DFT results

With DFT-PBE, we obtain for the (001) surface of Ruddlesden-Popper Sr2TiO4 (space group No. 139) (18.8 Å film) an ionization energy of 4.02 eV.

Calculations on the (10-10) surface of Ru2B3 (space group No. 194) (5.0 Å film) with DFT-PBEsol yield a surface energy γ of 2.89 J/m2.

Calculations on neutral V(Nb) in MoNbTe4 (space group No. 187) (24-atom cell) with rev-vdW-DF2 yield an average outward breathing displacement of the defect's nearest neighbours of 0.004 Å and a greatest distance moved by any host atom of 0.063 Å.

With DFT-PBEsol, we obtain for As(C) (site 5 of 6) in TaSiC2 (space group No. 156) (1 in 18) a lattice parameter along the a axis of 3.218 Å, a unit cell dimension c of 16.71 Å, a mean dopant–neighbour distance over the 4 closest atoms of 2.452 Å and a ΔV/V (per-atom volumes) of 2.703 %.

With DFT-PBE, we obtain for the (110) surface of α′-CoFe (8.0 Å film) a magnetic moment of 2.23 μB/atom.

With DFT-PBE, we obtain for P(S) in ordered WS0.5Se1.5 (space group No. 164) (16.7% P) (remark: doubtful) a net spin magnetic moment per cell of 0.000 Bohr magnetons and a maximum site-projected spin moment of 0.000 Bohr magnetons.

Calculations on a 2D sheet of GeSb2Se4 (space group No. 160) (1 layer) with rev-vdW-DF2 (remark: doubtful) yield an ionization energy of 5.05 eV.

Calculations on half-Heusler LuPtBi with DFT-PBE yield a lattice parameter along the a axis of 6.676 Å, a volumetric mass density of 12.93 g/cc, an average nearest-neighbor distance ⟨d_NN⟩ of 2.891 Å and a minimum interatomic distance of 2.891 Å. Experimentally, it has a = 6.58 Å (half-Heusler (MgAgAs type), single crystal, X-ray diffraction).

Calculations on VNbO4 (space group No. 119) with DFT-PBE yield a volume per atom of 12.4 Å^3/atom.

With r²SCAN+D3(BJ)-ATM, we obtain for CuAu-ordered Ga0.5Al0.5As a volume per atom of 22.6 Å^3/atom.

Calculations on the (100) surface of SnGeO4 (space group P-421m) (6.9 Å film) with DFT-PBEsol yield a surface energy γ of 1.09 J/m2.

Calculations on ScIn2Al3N6 (space group P3m1) with RPBE yield an effective mass of electrons of 0.26 m_0.